Benchmark for K3Cr4O12(PO4) (Cc)

Volume: calculated: r2SCAN 16.26 Å³/atom | lab: 16.47 Å³/atom (diffraction)